First-principles data

LDA run on BaCuF6 in R-3m (remark: doubtful: the run may have ended in a false, metastable or unconverged electronic or spin state) finished: near-Fermi-level density of states (DOS, window half-width ≈ 0.4 eV) = 0.616 states/eV per atom, maximum local spin moment = 0.000 μ_B
r2SCAN run on H2NiC2N4 in Pnnm, substitutional Ga impurity at the Ni site, site fraction 1/4 finished: total magnetic moment per cell = 5 μ_B, maximum local spin moment = 1.502 μ_B
HSE06 run on LiCdInSe3(010) slab in Cm, t_film = 10.5 Å finished: ionisation energy = 6.4 eV
HSE06 run on Sr3AsBi in Pmmn finished: computed minimum direct band gap = 1.199 eV
SG4 run on Ge7S3SeTe3 in P1, neutral Se antisite on the S site (site 2 of 3), vs. pure elements, 70 atoms/cell (remark: doubtful: it includes the strain energy of another functional's geometry) finished: E_form = -0.1 eV
r2SCAN run on Sc2Pt4AlSi(010) slab in Amm2, t_film = 7.1 Å finished: work function Φ = 4.0 eV
r2SCAN+D4 run on SrAg2SiTe4 in I222, substitutional Sb impurity at the Si site, site fraction 1/4 finished: substitution energy = 1.2 eV
SevenNet-l3i5 (machine-learned potential) run on Ca2Pd4InSn(10-10) slab in P-3m1, t_film = 7.9 Å finished: specific surface energy = 0.9 J m-2
MACE-MPA-0 (machine-learned potential) run on MnIr2Ni6(001) slab in P-1, t_film = 5.4 Å (remark: not the ground state) finished: specific surface energy = 2.5 J m-2
HSE06 run on Zn7S4Se3 in Cm, neutral S-site vacancy (site 4 of 4), vs. pure elements, 28 atoms/cell finished: E_form = 4.0 eV
HSE06 run on Mn4RhCo3(100) slab in I4/mmm, t_film = 8.1 Å finished: work function Φ = 4.1 eV
PBEsol run on UAsS in P4/nmm finished: near-Fermi-level density of states (DOS, window half-width ≈ 0.2 eV) = 1.641 states/eV per atom, electron spin polarization in an energy window around EF = 78.24 %, maximum local spin moment = 1.855 μ_B; vs experimental value: ordered moment = 1.24 μB (for U, by neutron scattering)